Computed values

Compound, Space group, System, Method, Remark, Result, expt.
PbCdS2, #156, pressure: 1.5 GPa, SevenNet-l3i5 (machine-learned potential), -, mean atomic volume 30 Å^3/atom, -
ordered Sn0.125Si0.875, #115, in the unit cell of GeSi7, r2SCAN, -, "C33 173.3 GPa; C44 73.93 GPa; VRH Poisson's ratio 0.269; speed of sound (longitudinal, polycrystalline) 7.799 km s⁻¹; S-wave velocity of the polycrystalline material 4.383 km s⁻¹; Debye temperature Θ_D from the average sound velocity 531.4 K", -
SnGeSi10, #8, under +1.5% shear between [001] and [010], PBEsol, -, calculated E_gap 0.2 eV, -
MnHg, #123, in the unit cell of PdHg, PBE, -, density of states N(E) averaged over approximately E_F ± 0.2 eV 0.843 states/eV per atom; ⟨v_F⟩ 4.459 10⁵ m/s; DOS spin polarization near E_F -59.17 %; max. atomic spin moment m_s 3.631 μB; Voigt–Reuss–Hill shear modulus 28.13 GPa; polycrystalline Young's modulus (Hill) 75.84 GPa, "unstrained MnHg (Pm-3m): ordered moment 3.7 μB (powder, for Mn, neutron diffraction)"
Ge2SiN4, #9, under biaxial strain of -1.5% in the (100) plane, LDA, -, CBM effective mass 0.37 m₀, -
Pb7S4Se3, #160, -, LDA, -, calculated E_gap 0.2 eV, -
Rb2K3Cl5, C2/m, +1% biaxial strain in the (001) plane, PBEsol, -, total energy per atom referenced to zero strain 0.169 meV atom⁻¹; half-trace of the in-plane stress tensor (compression negative) 0.341 GPa, -
CoNi, #123, under biaxial strain of +0.75% in the (001) plane, LDA, -, total magnetic moment per atom 1.1 μB per atom, "unstrained CoNi (alloy, Fm-3m): saturation moment per atom 1.235 μB (magnetic induction)"
ordered PbZr0.5Ti0.5O3, #160, -, PBEsol, -, static dielectric constant κ 140, PbZr0.5Ti0.5O3 (alloy): static permittivity 625 (bulk ceramic)
CoCu, #194, -, r2SCAN, -, total magnetic moment per atom 0.9 μB per atom, -
cubic perovskite LaAlO3, -, under +1.12% shear between [001] and [110], WC, -, hole effective mass (harmonic mean over directions) 0.893 m₀; total energy per atom referenced to zero strain 0.695 meV atom⁻¹; shear stress τ 1.834 GPa, -
ordered PbSe0.5Te0.5, #123, -, r2SCAN, -, calculated E_gap 0.4 eV, "PbSe0.5Te0.5 (alloy, Fm-3m): band gap 0.3 eV (300 K, optical gap)"
LN-type ZnTiO3, -, -, HSE06, -, calculated lowest direct bandgap 4.506 eV, ZnTiO3 (R-3): band gap 3.06 eV
AlGaZnO4, #160, -, PET-MAD-S 1.6+D3(BJ) (machine-learned potential), without LO-TO splitting, highest Γ-point phonon frequency 759 cm⁻¹, -
rock-salt BaTe, -, uniaxially strained by +3.6% along [001], MACE-MPA-0 (machine-learned potential), -, mean atomic volume 46 Å^3/atom, unstrained BaTe (Fm-3m): volume 42.62 Å³/atom (diffraction)
BiCl3, -, "freestanding sheet, strained +2.4% along both in-plane axes", HSE06@PBE, -, CBM depth below vacuum 4.2 eV, -
B1 LaBi, -, -, PBEsol, -, density of states N(E) averaged over approximately E_F ± 0.2 eV 0.155 states/eV per atom; ⟨v_F⟩ 5.285 10⁵ m/s; Voigt–Reuss–Hill shear modulus 28.35 GPa; polycrystalline Young's modulus (Hill) 72.18 GPa; C11 133.6 GPa; C12 12.69 GPa, -
TaNbC2, P4/mmm, +1.5% uniaxial strain along [110], PBEsol, -, density of states N(E) averaged over approximately E_F ± 0.2 eV 0.333 states/eV per atom; ⟨v_F⟩ 8.613 10⁵ m/s; total energy per atom referenced to zero strain 4.210 meV atom⁻¹; uniaxial tensile stress (negative in compression) 8.692 GPa, -
ordered Ta1.5Nb0.5O5, #25, -, PBE, -, hole effective mass (harmonic mean over directions) 1.913 m₀, -
MgNiF4, #65, -, PBE+U, -, total magnetic moment per atom 0.3 μB per atom, -
ordered Ga0.375Al0.625N, #8, -, PET-OMat-S (machine-learned potential), -, mean atomic volume 11 Å^3/atom, -
HfSnSeS3, -, "sheet, +1.6% uniaxial strain in its plane, at right angles to a shortest lattice vector", PBE, -, unit cell dimension a 7.371 Å; length of lattice vector b 13.26 Å; average nearest-neighbor distance 2.582 Å; thickness t measured between outermost atomic centres 3.249 Å; min. Sn–1NN distance 2.580 Å; maximum distance from Sn to its first-shell neighbors 2.681 Å, -
TaN, Fm-3m, on the lattice of CrN, PBE, -, density of states N(E) averaged over approximately E_F ± 0.2 eV 0.326 states/eV per atom, -
Sb2TiAlO6, #25, -, revTPSS, -, density of states N(E) averaged over approximately E_F ± 0.2 eV 0.166 states/eV per atom; DOS spin polarization near E_F 63.03 %; max. atomic spin moment m_s 0.568 μB, -